TPSS gives Hf1 O12 Pb4 Sn2 Zr1 (Amm2) (remark: doubtful: it includes the strain energy of another functional's geometry) a formation energy of -2.07 eV per atom.
PBEsol predicts that MgCdZn2Si2O8 (C2) (remark: doubtful) has a hole mass (harmonic mean over directions) of 2.805 m_e.
PBE gives zirconium nitride (P6₃/mmc) (remark: doubtful) a mean Fermi velocity of 4.580 10⁵ m/s.
PBEsol predicts that a neutral Si monovacancy (next to 1 Si and 3 Sn) in Ge3 Si4 Sn1 (P3m1) (32-atom cell) has a mean outward shift of the defect site's first shell of neighbours of -0.321 Å and a largest shift of a host atom of 0.424 Å.
PBEsol gives the (010) surface of TaWMo (Amm2) (9.0 Å film) (remark: doubtful: the k-mesh, or the interpolation on it, may be too coarse) a density of states within about 0.2 eV of the Fermi level of 0.689 states/eV per atom.
PBEsol predicts that SrB4S7 (Pmn21) has a lattice constant a of 13.06 Å, a lattice constant b of 5.458 Å and a lattice constant c of 5.263 Å.
PBE gives Ge1 Mo1 O6 Sr1 (P312) a lattice constant a of 5.151 Å, a lattice constant c of 5.405 Å, a density of 4.709 g/cm³, a mean distance to the nearest neighbour of 1.996 Å and a shortest distance between two atoms of 1.924 Å.
PBE predicts that Ge1 Si3 Sn2 (Cm) has a computed band gap of 0.00 eV.
PBE gives In1 N4 Zr3 (Pm3̄m) a formation energy of -1.09 eV per atom.
r2SCAN predicts that Al3 C4 O4 V3 (Pm) (remark: doubtful: it includes the strain energy of another functional's geometry) has a formation energy of -1.20 eV per atom.
PBEsol gives 3R-copper indium oxide a volume of 13.5 Å³ per atom. As measured, it has a volume of 13.60 Å³/atom (diffraction).
PBE gives a (112̄0)-oriented surface of As1 In2 N1 (P3m1) (3.9 Å film) a computed band gap of 1.23 eV.